orthorhombic GeSnC [F222] | DFT (PBEsol) | calculated band-gap energy 0.00 eV
SiGeS4 [C2] | GLLB-SC | calculated band-gap energy 4.58 eV
orthorhombic Lu$_{2}$TaN$_{3}$O [Immm] | HISS | calculated band-gap energy 1.77 eV
hexagonal WO3 [P6/mmm], +2% biaxial strain in the (11-20) plane, other dimensions held | DFT (r2SCAN) | calculated band-gap energy 0.85 eV; vs expt.: WO3 (hexagonal, P6/mmm): band gap 2.74 eV (nanostructure, UV-vis diffuse reflectance)
orthorhombic VPSe [Immm], (001) in-plane biaxial strain of +1.5% | DFT (r2SCAN) | calculated band-gap energy 0.00 eV
tetragonal BaV$_{4}$O$_{6}$ [P4/mmm], cell parameters taken from BaNb$_{4}$O$_{6}$ | DFT (r2SCAN) (remark: doubtful) | calculated band-gap energy 0.00 eV
Nb2WTiO8 [Cmmm] | PBEsol+SOC | calculated band-gap energy 0.00 eV
triclinic C$_{18}$H$_{10}$Cl$_{2}$O$_{2}$S$_{2}$ [P-1], at a pressure of 1.5 GPa | r2SCAN+D3(BJ) | calculated band-gap energy 1.33 eV; vs expt.: C18H10Cl2O2S2 (P-1) at ambient pressure: optical gap 2.08 eV (295 K, optical spectroscopy)
triclinic C$_{6}$H$_{16}$O$_{4}$P$_{2}$ [P-1], at a pressure of 2 GPa | HSE06+D3 | calculated band-gap energy 4.61 eV
trigonal HfSn$_{4}$S$_{4}$Se$_{6}$ [P3m1] | DD-RSH-CAM | calculated band-gap energy 1.34 eV
monoclinic ZnSb$_{2}$O$_{6}$ [C2/m] | M05 | calculated band-gap energy 3.56 eV; vs expt.: ZnSb2O6 (tri-rutile, P42/mnm): band gap 3.38 eV (single crystal, optical absorption)
In2PAs [R-3m] | SCAN+rVV10 | calculated band-gap energy 0.43 eV